When C8H16N2O8S2 (P-1) (-1.5% uniaxial strain along [001]) is calculated with HSE06+D3, the theoretical minimum direct band gap is 4.786 eV.
We ran LAK on CsKInBi (R3m) and found that its theoretical minimum direct band gap is 0.746 eV.
We ran DFT (PBEsol) on Na2Ge2Se5 (P21/c, monoclinic) and found that its theoretical minimum direct band gap is 1.709 eV.
When LiYBr4 (P2/m, monoclinic) ([010] axis strained uniaxially by -1%) is calculated with HSE06+D3, the theoretical minimum direct band gap is 4.292 eV, the E(ε) − E(0) is -0.069 meV atom⁻¹ and the uniaxial stress (tension positive) is -0.433 GPa.
As measured, unstrained HfO2 (monoclinic, P21/c) has a smallest direct gap of 5.61 eV (powder, 300 K, diffuse reflectance). When polar orthorhombic hafnium oxide (Pca21, orthorhombic) ([001] axis strained uniaxially by -2.25%) is calculated with hybrid DFT (HSE06), the theoretical minimum direct band gap is 6.384 eV, the mh* (harmonic average over directions) is 1.865 m0, the E(ε) − E(0) is 6.354 meV atom⁻¹ and the uniaxial stress (tension positive) is -7.993 GPa.
We ran hybrid DFT (HSE06) on Ge3Cl2Br4 (P-3m1, trigonal) and found that its theoretical minimum direct band gap is 3.121 eV and its median photon energy of the optical transitions is 6.051 eV.
We ran hybrid DFT (HSE06) on bismuth oxysulfide (Pnnm, orthorhombic) (+1.5% biaxial (100) strain at constant perpendicular cell length) and found that its theoretical minimum direct band gap is 2.071 eV.
We ran DFT (PBEsol) on Lu2TaN3O (Immm, orthorhombic) (remark: doubtful: the gap is so narrow that the bands may be crossed or inverted) and found that its theoretical minimum direct band gap is 0.079 eV.